Simulation summary

compound & symmetry & theory & result & measured \\
\hline
AgYO2 & R-3m, rhombohedral & r2SCANh & magnetic moment 0.0 μB per atom & - \\
BaZrB2S6 & R-3 & r2SCAN+rVV10 & formation energy -1.2 eV per atom & - \\
Cd2Ba6Li2S9 & P3m1, trigonal & DFT-HSE06 & calculated least direct gap 1.65 eV & - \\
V7O5 & I4/mmm, tetragonal & DFT-r2SCAN & density 5.82 g/cm³; cohesive energy 5.74 eV/atom; states at Fermi level 0.43 per eV per atom & - \\
lead nickelate (PbNiO3) & R-3, rhombohedral & r2SCAN+U & volume 12 Å³ per atom & - \\
TiIn2Br6 & Fm-3m, cubic & r2SCAN+rVV10 & volume 29 Å³ per atom & - \\
IrLi4O4 & Pmmm, orthorhombic & DFT-HSE06 & formation energy -1.5 eV per atom & - \\
Mn3Ag2F12 & C2, monoclinic & DFT-PBE & volume 15 Å³ per atom & - \\
LaGeRuO6 & P-31m, trigonal & DFT-r2SCAN & largest atomic moment 1.42 μB; magnetisation 0.00 T; lead of parallel spins over the best other order -138 meV per magnetic atom & - \\
lutetium oxide chloride (LuOCl) & P4/nmm, tetragonal & DFT-r2SCAN & volume 16 Å³ per atom & - \\
LiLa4CuO8 & Cmmm & DFT-PBE & formation energy -2.7 eV per atom & - \\
YLiAsH & P-6m2, hexagonal & DFT-PBE & calculated least direct gap 1.26 eV & - \\
FeCoCd2O6 & P2_1/c, monoclinic & r2SCAN+U & largest atomic moment 3.11 μB; magnetisation 0.78 T; lead of parallel spins over the best other order 8 meV per magnetic atom & - \\
CsCl-type GaNi & - & DFT-r2SCAN & shear modulus 50 GPa; Young's modulus 138 GPa & - \\
Ba3Ir(CN)3 & P63/m & DFT-HSE06 & calculated band gap 1.1 eV & - \\
Zn2CuNi2Sc & P6/mmm, hexagonal & DFT-r2SCAN & calculated band gap 0.0 eV & - \\
dicesium disulfide (Cs2S2) & Immm, orthorhombic & the RPA on the volume (on PBEsol's orbitals) & volume by the RPA 41.91 Å³ per atom & volume = 43.97 Å³/atom (diffraction) \\
BiCaRbF6 & P-6, hexagonal & DFT-r2SCAN & magnetic moment 0.0 μB per atom & - \\
NiCsO & Cmcm, orthorhombic & DFT-r2SCAN & magnetic moment 0.0 μB per atom & - \\
SnTl2F6 & Fm-3m, cubic & r2SCAN+rVV10 & formation energy -2.5 eV per atom & - \\
Co2ZrSb & Fm-3m & DFT-r2SCAN & volume 15 Å³ per atom & - \\
Sn2Rb2O3 & R-3m, rhombohedral & r2SCAN+rVV10 & formation energy -1.6 eV per atom & - \\
CoCd2O4 & Imma, orthorhombic & r2SCAN+U & volume 12 Å³ per atom & - \\
CuGdBaTe3 & Cmcm, orthorhombic & r2SCAN+rVV10 & magnetic moment 0.0 μB per atom & - \\